Computed values

LaCo₂Ga₂ [P4/nmm] by DFT-PBEsol -> elastic constant C33 165.3 GPa, elastic constant C44 34.98 GPa, Poisson's ratio (Hill average) 0.359, longitudinal speed of sound in a polycrystal 4.586 km/s, transverse speed of sound in a polycrystal 2.149 km/s, elastic Debye temperature 282.4 K
CsMnRuO₆ [P3̄1m] by DFT-HSE06 (remark: doubtful) -> net magnetic moment 0.17 μB per atom
Ag₂MgZrSeS₃ [Pm] by PET-MAD-S 1.6 (machine-learned potential) -> volume 21.5 Å³ per atom
CaGa₂Sb [P4/mmm] by r²SCAN+SOC -> density of states within about 0.2 eV of the Fermi level 0.392 states/eV per atom
LaCu4In [Cmmm] by DFT-PBEsol -> density of states within about 0.2 eV of the Fermi level 0.531 states/eV per atom
MgIr₂O₆ [P4₂/mnm] by N12 -> volume 10.4 Å³ per atom
PtBiS [P2₁3] by DFT-PBEsol (remark: without LO-TO splitting) -> highest zone-center phonon frequency 263 cm⁻¹
Mn₅Fe₂Ni₃ [P4/mmm] by DFT-PBEsol -> formation energy 0.09 eV per atom
Y₂SnTe₄ [Cm], at 2 GPa by DFT-HSE06 -> lattice constant a 15.52 Å, lattice constant b 4.327 Å, lattice constant c 7.794 Å, density 5.775 g/cm³, mean distance to the nearest neighbour 2.998 Å, shortest distance from Y to its first shell of neighbours 2.982 Å
NaTbO₂ [Imma] by DFT-HSE06 (remark: doubtful: it includes the strain energy of another functional's geometry) -> energy relative to the R-3m order 81.62 meV/atom
ZrW2C3 [Immm], on the lattice of ZrTa2C3 by DFT-r2SCAN -> mean distance to the nearest neighbour 2.220 Å, mean distance from the W site to its 6 nearest neighbours 2.253 Å
LiAuH2S2 [Pm] by rev-vdW-DF2 -> formation energy -0.37 eV per atom
FePtNiSi₃ [Pmm2] by mBEEF -> formation energy -0.20 eV per atom
TaCu₂Al [P6₃/mmc] by HSE03 -> computed band gap 0.00 eV
BiNbO₄ (bismuth niobate) [C2/c] by SevenNet-l3i5 (machine-learned potential) (remark: without LO-TO splitting) -> highest zone-center phonon frequency 742 cm⁻¹ [observed: BiNbO4 (Pnna): highest zone-centre phonon = 894 cm⁻¹ (powder, Raman scattering at room temperature)]
CsInCl₃ [R3̄] by DFT-PBEsol -> volume 31.9 Å³ per atom